Computed values

Formula; Space group; Case; Method; Remark; Result; measured
SnSi5C6; P31m; -; HSE06@PBE; -; "calculated widest gap near the Fermi level 3.353 eV; calculated gap between filled and empty levels 3.353 eV"; -
CuInSSe(010); Cc, monoclinic; film thickness 12.2 Å; optB88-vdW; doubtful: it includes the strain energy of another functional's geometry; surface energy 0.54 J/m2; -
SnZnTe₂; R3m, rhombohedral; 2D sheet, thickness of 3 layers; PBE+D3(BJ); -; cleavage energy 0.48 J/m2; -
Hf₃SSe₂Te₃; P3m1, trigonal; neutral Se-on-S antisite, periodic cell with 36 atoms; r2SCAN+D3(BJ); -; "mean outward shift of the defect site's first shell of neighbours 0.039 Å; largest shift of a host atom 0.044 Å"; -
In2GaAs2Sb; P3m1; (11-20) surface, 6.5 Å film; PET-OMat-S (machine-learned potential); -; surface energy 0.38 J/m2; -
InBTeF₄; F4̄3m, cubic; Br at the Te position, on 1 of 4 sublattice sites; revPBE; doubtful: the average over energy may be far from the value at the Fermi level itself, and can even change the other way; density of states within about 0.4 eV of the Fermi level 0.135 states/eV per atom; -
GaAlO₃; R3c, rhombohedral; -; PBE+D3(BJ); -; calculated smallest direct gap 4.070 eV; GaAlO3 (alloy, R-3c): band gap 6.45 eV (film, XPS energy-loss onset)
trirutile-type magnesium tantalate(001); -; film thickness 13.8 Å; DFT-PBE; doubtful: it includes the strain energy of another functional's geometry; surface energy 2.01 J/m2; -
TeSe₅; P1, triclinic; neutral Se vacancy (site 2 of 5), 30-atom supercell, Te-rich conditions; PBE+D3; -; formation energy 1.11 eV; -
Pb₄SnS₃Te₂; Fmm2, orthorhombic; -; DFT-r2SCAN; -; calculated gap between filled and empty levels 0.122 eV; -
ordered Sn₀.₁Si₀.₄Ge₀.₅; Cm, monoclinic; B at the Si position (site 3 of 4), on 1 of 12 sublattice sites; DFT (LDA); -; "lattice constant a 13.08 Å; lattice constant b 3.894 Å; lattice constant c 9.650 Å; mean distance from the doped site to its 4 nearest neighbours 2.106 Å; change in volume per atom -2.917 %"; -
rhombohedral bismuth selenide; R3̄m, rhombohedral; 2D sheet, 1-layer; PBE+D3(BJ); -; electron affinity 5.00 eV; -
SnBiSbTe4; R3m; Zn substituting for Bi, 1 in 4; rev-vdW-DF2; -; "calculated widest gap near the Fermi level 0.404 eV; calculated gap between filled and empty levels 0.000 eV"; -
indium; -; (001) thin film, with a thickness of about 11 Å; DFT (LDA); doubtful: the k-mesh, or the interpolation on it, may be too coarse; density of states within about 0.2 eV of the Fermi level 0.496 states/eV per atom; -
YVRu₂; P4/mmm, tetragonal; -; DFT-PBE; doubtful: it includes the strain energy of another functional's geometry; formation energy -0.21 eV/atom; -
protactinium dicarbide; -; (001) thin film, thickness ~9 Å, Ge replacing the outermost C atoms; DFT (LDA); doubtful; density of states within about 0.2 eV of the Fermi level 0.572 states/eV per atom; -
RhBi; -; (101̄0) thin film, thickness ~7 Å, Mg replacing the outermost Bi atoms; DFT-PBE; doubtful; density of states within about 0.2 eV of the Fermi level 0.590 states/eV per atom; -
lithium zinc phosphide; F4̄3m, cubic; -; HSEsol; -; "calculated widest gap near the Fermi level 1.820 eV; calculated gap between filled and empty levels 1.820 eV"; band gap 2.04 eV (direct)
magnesium iodide; -; 2D sheet; revTPSS; -; ionization potential 6.60 eV; -
NbMoN₂; Pmm2, orthorhombic; C at the N position (next to 2 Mo and 4 Nb), doped with 25% carbon; DFT-PBEsol; -; "lattice constant a 2.819 Å; lattice constant b 2.914 Å; lattice constant c 5.032 Å; mean distance from the doped site to its 6 nearest neighbours 2.193 Å; change in volume per atom 0.922 %"; -
ordered ZnS₀.₅Se₀.₅(112̄0); P3m1, trigonal; film thickness 5.9 Å; HSE06+D3(BJ)-ATM; -; calculated band gap 3.40 eV; -
TiPd2Zn; P4/mmm; (110) surface, 6.8 Å film; PET-OMAD-S (machine-learned potential); -; surface energy 1.36 J/m2; -
W₃Ti₂SiC₆; P6̄2m, hexagonal; -; DFT-r2SCAN; -; formation energy -0.19 eV/atom; -
Cd₅ZnSe₃Te₃; Cm, monoclinic; neutral Se vacancy (site 2 of 3), periodic cell with 36 atoms; DFT-r2SCAN; -; "mean outward shift of the defect site's first shell of neighbours -0.246 Å; largest shift of a host atom 0.806 Å"; -